First-principles data

Q: What does AM05 give for AlB5P6 in Cm, No. 8?
A: The CBM effective mass is 0.31 m0.

Task: estimate the DFT (PBEsol) result for WTi in Cmmm, No. 65.
Answer: volume per atom 15.6 Å3/atom

Q: What does PBE+D3(BJ) give for AlGa2PAs2 in C2, No. 5 (+2.25% biaxial strain in the (001) plane)?
A: The calculated VBM–CBM gap is 1.05 eV.

Task: estimate the DFT (PBEsol) result for SnIn5AuCo in P4mm, No. 99 (at 1.5 GPa).
Answer: N(E) within ~0.2 eV of EF 0.483 states/eV per atom, spin polarisation near the Fermi level -3.24 % and maximum spin magnetic moment on a single atom 0.620 μB

Q: What does DFT (PBE) give for Mo2HfN3 in P-3m1, No. 164?
A: The unit cell dimension a is 2.925 Å, the c is 17.29 Å, the mass per unit volume is 10.69 g/cm3 and the average nearest-neighbor distance is 2.206 Å.

Task: estimate the DFT (r2SCAN) result for IrPt3Si4 in Pm.
Answer: N(E) within ~0.2 eV of EF 0.219 states/eV per atom

Q: What does PET-OMat-S+D3(BJ) (machine-learned potential) give for ordered In1.5Ga0.5O3 in R3, No. 146 (+1% biaxial strain in the (0001) plane)?
A: The elastic strain energy is 2.475 meV per atom and the average in-plane stress (σxx + σyy)/2 (tensile > 0) is 3.229 GPa.

Q: What does AM05 give for InCu2ScO4 in C2/m, No. 12 (remark: doubtful: it includes the strain energy of another functional's geometry)?
A: The formation energy is -1.69 eV atom⁻¹.

As measured, Cu3Au (Pm-3m) at ambient pressure has a volume of 13.08 Å³/atom (diffraction).
Task: estimate the DFT (r2SCAN) result for auricupride (Cu3Au) (at 8 GPa).
Answer: volume per atom 12.5 Å3/atom

Q: What does SevenNet-l3i5+D3(BJ) (machine-learned potential) give for W2SSe2Te in P3m1, No. 156 (P3m1 order with 17% unlike pairs) (remark: doubtful: a label or description may not fit the structure that was computed)?
A: The total energy minus that of the P3m1 configuration in which 22% of pairs are unlike is 2.748 meV per atom.

Q: What does rev-vdW-DF2 give for TaMo2WTe8 in Pm, No. 6?
A: The N(E) within ~0.4 eV of EF is 0.380 states/eV per atom.

Q: What does DFT (r2SCAN) give for Ir2Pt2SiGe3 in Pm, No. 6?
A: The N(E) within ~0.2 eV of EF is 0.138 states/eV per atom.

Task: estimate the DFT (PBEsol) result for PbS2O5 in P2_1/c, No. 14.
Answer: formation energy -1.22 eV atom⁻¹

Task: estimate the rev-vdW-DF2 result for CdSnSbBi in Pmm2, No. 25 (-3% biaxial strain in the (100) plane).
Answer: maximum first-shell bond length around tin 3.593 Å and strain component in the direction normal to (100) 4.042 %

Task: estimate the SevenNet-l3i5 (machine-learned potential) result for MgPb2S2Se in P-3m1, No. 164 (+3% biaxial strain in the (0001) plane).
Answer: elastic strain energy 10.95 meV per atom and average in-plane stress (σxx + σyy)/2 (tensile > 0) 2.282 GPa

Task: estimate the DFT (PBEsol) result for Ba2PCl in R-3m, No. 166 (+1.6% uniaxial strain along [11-20]) (remark: doubtful).
Answer: low-frequency dielectric constant 17.1

Q: What does rSCAN give for PbSiGe2 in P-4m2, No. 115 (remark: doubtful: it includes the strain energy of another functional's geometry)?
A: The formation energy is 0.22 eV atom⁻¹.

Q: What does DFT (PBEsol) give for Co10MoNb in R-3, No. 148?
A: The spin polarisation near the Fermi level is -36.18 % and the maximum spin magnetic moment on a single atom is 1.261 μB.

In experiments on FeKSe2 (C2/c), the ordered moment is 3 μB (powder, for Fe, neutron diffraction).
Q: What does DFT-LDA give for FeKSe2 in C2/c, No. 15?
A: The maximum spin magnetic moment on a single atom is 2.504 μB and the hole effective mass (harmonic mean over directions) is 0.932 m0.

Q: What does DFT (r2SCAN) give for ZrSi2O6 in C222, No. 21 (at 2 GPa)?
A: The volume per atom is 16.7 Å3/atom.

Task: estimate the DFT (PBEsol) result for CdMg3N2I2 in Cmm2, No. 35 (+1.6% uniaxial strain along [010]).
Answer: elastic strain energy 1.771 meV per atom and uniaxial stress (+ tensile, − compressive) 1.620 GPa

Experiment gives TiC (Fm-3m) at ambient pressure a volume of 10.13 Å³/atom (diffraction).
Q: What does DFT (PBEsol) give for cubic titanium(IV) carbide (at 12 GPa)?
A: The volume per atom is 9.5 Å3/atom.

As measured, TiNi (P21/m) has a volume of 13.69 Å³/atom (diffraction).
Task: estimate the DFT-LDA result for B2 TiNi in Pm-3m, No. 221.
Answer: volume per atom 12.6 Å3/atom

Task: estimate the PET-MAD-S 1.6 (machine-learned potential) result for MgHgS2 in P4/mmm.
Answer: B0 75 GPa